formula  symmetry  case  method  remark  net magnetization [Bohr magnetons per atom]  experimental value
Sr2RuAlO6  Fm-3m  +0.5% biaxial strain in the (001) plane  MS1  not the ground state  0.30  -
Co2Si  P-62m  on the lattice of Pd2Si  BEEF-vdW  -  0.71  -
hexagonal TiMoS2Te2  P-6m2  -  hybrid DFT (HSE06)  -  0.01  -
cubic perovskite BaRuO3  Pm-3m  -  DFT (LDA)  doubtful  0.17  saturation moment per atom = 0.16 μB (3C cubic perovskite)
hexagonal Cd2MnS3  P63mc  (11-20) biaxial strain, ε = +2%  DFT (r2SCAN)  not the ground state  0.83  -
TiCo2Ge  Fm-3m  -  r2SCAN+SOC  -  0.50  saturation moment per atom = 0.485 μB (L2_1 Heusler, 5 K, SQUID magnetometry)
Mn4Co4BiSb3  P-43m  -  TM  -  1.00  -
cubic ordered Zr0.5Ti0.5Zn2  F-43m  (001) biaxial strain, ε = +0.75%  DFT-PBEsol  -  0.33  -
tetragonal ReAg8  I4/mmm  -  hybrid DFT (HSE06)  -  0.39  -
tetragonal Cr3WSb8  P422  (110) biaxial strain, ε = -3.6%  DFT-PBEsol  -  0.49  -
VPt2S6  C2/m  -  HSE06+D3(BJ)  -  0.11  -
rhombohedral Mn3Mg2STe4  R3m  -  DFT-PBEsol  not the ground state  1.49  -
cubic CrFe4Pd  F-43m  -  rVV10  doubtful  0.99  -
trigonal Ba3FeBi2O9  P-3m1  at 3 GPa  DFT (r2SCAN)  -  0.30  -
AgMn2InTe4  I-42m  -0.75% biaxial strain in the (001) plane  MS0  -  0.00  -
hexagonal Y2Co2Te  P-6m2  -  hybrid DFT (HSE06)  -  0.44  -
rhombohedral Ti3Mg2  R-3m  -2.4% biaxial strain parallel to (0001), zero out-of-plane strain  WC  -  0.36  -
rhombohedral NiO  R-3m  -3% uniaxial deformation along [1-100]  DFT (LDA)  -  0.00  -
monoclinic RuMnTe4  P2/m  -  r2SCAN+rVV10  -  0.52  -
rhombohedral BaIrF6  R-3m  -  revTPSS  -  0.12  -
tetragonal Ir5Co  P4/mmm  -  optB88-vdW  -  0.00  -
LaMnFeSi2  I-4m2  -  LAK  -  1.28  -
orthorhombic Lu2Mn3NiGe4  C222  -  DFT (LDA)  -  0.45  -
trigonal VMo2S3Se3  P3m1  -  DFT-PBEsol  doubtful  0.07  -